Computed values

1. orthorhombic CsCuTiSeS2 (Cmc2_1): r2SCAN+rVV10 volumetric mass density 4.55 g/cm³, ΔE vs. competing phases 9 meV per atom, cohesive energy Ec 4.39 eV per atom
2. monoclinic SrLaMgSbO6 (Pc), (1 1 -1) surface plane: DFT (r2SCAN) E_surf 1.48 J/m²
3. cubic lithium iridium germanide Li3Ir8Ge5 (Pm-3m): DFT (PBEsol) V/N 13.0 Å³ per atom
4. α-Li2IrO3 (C2/m): hybrid DFT (HSE06) calculated minimum direct band gap 1.55 eV, calculated Eg (with SOC) 1.44 eV; vs observed: band gap 0.34 eV (optical conductivity onset)
5. pyrochlore AgSbO3, element: Ag, temperature: 600, vacancies: 4: PET-MAD corrected by r2SCAN, by classical dynamics activation energy for Ag diffusion with 4% Ag vacancies from MD with a DFT-corrected potential 0.32 eV
6. orthorhombic Cs3Li2AlAs2Te (Cmme): hybrid DFT (HSE06) calculated band-gap energy 2.22 eV
7. Ta4CdC2 (P63/mmc): DFT (r2SCAN) V/N 14.8 Å³ per atom
8. GeSbTe3 (R-3): r2SCAN+rVV10 formation energy from the elements -0.11 eV per atom
9. tetragonal ordered Mg0.8Cd0.2O (I4/m): hybrid DFT (HSE06) formation energy from the elements -2.38 eV per atom
10. trigonal Zn2PdRe2TeO14 (P-31c): r2SCAN+rVV10 formation energy from the elements -1.43 eV per atom
11. trigonal MgSiTeO6 (P312): DFT (r2SCAN) formation energy from the elements -2.14 eV per atom
12. NaSr4SnSe4 (I-4): DFT (r2SCAN) K0 37 GPa